Computed values

crystal & symmetry & expt. & functional & theoretical band gap [eV] \\
\hline
orthorhombic ZnGa2GeN4 & Pmn21, #31 & ZnGa2GeN4 (alloy, P63mc): band gap 3.02 eV & G0W0 with spin-orbit coupling & 3.4 \\